ZnTe containing 10^17.75 P atoms/cm³, grown at 1000 °C and anion richness 0.5 (0 = anion-poor, 1 = anion-rich) | HSE (33% exact exchange) defect energies in mass action | log10 of the holes per cm³: 17.68 | log10 of the compensating charge per cm³: 12.85 | supersaturation: -0.767 eV
PdBi intermetallic (P6₃/mmc) | PBE | volume: 23 Å³/atom; vs measured: volume = 22.04 Å³/atom (diffraction)
AcTe (Fm-3m) | r2SCAN+rVV10 | calculated band gap: 0.0 eV
B1 rubidium chloride | r2SCAN+rVV10 | density: 2.86 g/cm³ | energy above competing phases: -352 meV/atom | cohesive energy: 3.35 eV/atom; vs measured: density = 2.76 g/cm³ (NaCl type), cohesive energy = 3.3 eV per atom
Cs₃Gd(PO₄)₂ (P2₁) | r2SCAN | density: 4.54 g/cm³ | energy above competing phases: -29 meV/atom | cohesive energy: 5.30 eV/atom
ZnTe–MgTe alloy (36% MgTe) doped with P to 10^18.5 cm⁻³, grown at 830 °C, anion share 0.67 and a hydrogen partial pressure of 10^−1 bar, with a post-growth anneal at 450 °C | HSE (33% exact exchange) defect and phase energies in mass action | supersaturation: 0.192 eV
rock-salt NbC (Fm-3m) | r2SCAN+rVV10 | energy of formation: -0.7 eV/atom; vs measured: formation enthalpy = -33.6 kcal/mol, or -0.729 eV/atom (NaCl type, 298 K)
B2SeS (P3m1) | r2SCAN | volume: 16 Å³/atom
2H-tin disulfide (P3̄m1) | optB88-vdW | density: 4.31 g/cm³; vs measured: density = 4.6 g/cm³
Cs₂(HF₂)I (P4/mbm) | r2SCAN+rVV10 | net moment: 0.0 μB/atom
CdCl2 (P-3m1) | HSE06 | calculated least direct gap: 5.13 eV; vs measured: CdCl2 (R-3m): band gap = 6.4 eV (single crystal, near-normal-incidence reflectance)
Sr2Ta3N6 (C2/m) | PBE | volume: 14 Å³/atom
ThOs intermetallic (Pm3̄m) | PBE | density: 15.44 g/cm³ | energy above competing phases: 181 meV/atom | cohesive energy: 7.44 eV/atom | states at Fermi level: 0.81 per eV per atom
NaScO₂ (sodium scandium oxide) (Fd3̄m) | r2SCAN | net moment: 0.0 μB/atom
K₃W₂Co₄As₆ (potassium tungsten cobalt arsenide) (C2/m) | r2SCAN | calculated band gap: 0.0 eV
CaPdSi₃ (calcium palladium silicide) (I4mm) | r2SCAN | net moment: 0.0 μB/atom
AlOI (aluminum oxyiodide) (Pca2₁) | DD-r2SCANH with spin-orbit coupling | calculated band gap: 3.8 eV
NaYTiO₄ (sodium yttrium titanium oxide) (Pbcm) | DD-r2SCANH with spin-orbit coupling | calculated band gap: 5.2 eV
KNaO (potassium sodium oxide) (P4/nmm), (1 0 0) face | r2SCAN+rVV10 | semilocal ionisation energy: 2.46 eV | semilocal electron affinity: -0.95 eV
matlockite lead chlorofluoride | r2SCAN+rVV10 | energy of formation: -2.1 eV/atom; vs measured: formation enthalpy = -534.7 kJ/mol, or -1.847 eV/atom (298 K)
calcite-type scandium borate | r2SCAN | hole self-trapping energy: 0.73 eV | depth of the self-trapped hole's level: 1.97 eV
ThOs₂Si₂ (thorium osmium silicide) (I4/mmm), point defect Hᵢ | PBEsol | binding energy of one added H atom: 0.05 eV | volume that one added H atom takes up: 2.4 Å³ | change of the cell's net moment with one H atom added: 0.00 μB
CaAcNi₄ intermetallic (F4̄3m) | r2SCAN | density: 8.55 g/cm³ | energy above competing phases: 50 meV/atom | cohesive energy: 4.15 eV/atom | states at Fermi level: 1.01 per eV per atom
Y₃Ni₂PdBi₃ intermetallic (Pmm2) | HSE06 | calculated band gap: 0.0 eV
NiGe₂ (nickel digermanide) (Fm3̄m), (1 1 1) face | RPBE | adsorption energy of H by RPBE: 0.27 eV | adsorption energy of CO by RPBE: -0.43 eV | adsorption energy of H less that of CO by RPBE: 0.70 eV
VIrSb (vanadium iridium antimonide) (F4̄3m) | r2SCAN | density: 10.74 g/cm³ | energy above competing phases: 71 meV/atom | cohesive energy: 5.21 eV/atom | states at Fermi level: 0.51 per eV per atom
ZnGaAsI (P6₃/mmc) | HSE06+D3 | net moment: 0.0 μB/atom
BaBe₃O₄H (Pmn2₁) | G₀W₀@r2SCAN | least direct gap by G0W0 from r2SCAN: 7.08 eV | excess of the least direct gap over the band gap by G0W0 from r2SCAN: 0.13 eV
Ba center in 30-nm-thick Ga₂₄In₁₂N₃₆ | VASP (PBE+U) | level above the valence edge: 0.9872 eV | barrier to electron capture: 0.228 eV | log10 of the SRH lifetime: -7.19 s | internal quantum efficiency at 1000 A/cm²: 58.8 %
TaMoAs₂S₄ (0 0 1) (P2/m) | r2SCAN | work function: 6.2 eV
Th₃Pa intermetallic (Pm3̄m) | PBE | volume: 30 Å³/atom
Ac₃Mg₂NbO₉ (actinium magnesium niobium oxide) (P3̄c1) | r2SCAN | net moment: 0.0 μB/atom